Simulation summary

SnO [Pmn21], two-dimensional crystal, 4-layer-thick film / PBE+D3(BJ) / calculated band gap: 1.51 eV [observed: SnO (P4/nmm): optical gap 4.2 eV (nanostructure, 1 layer, electron energy-loss onset)]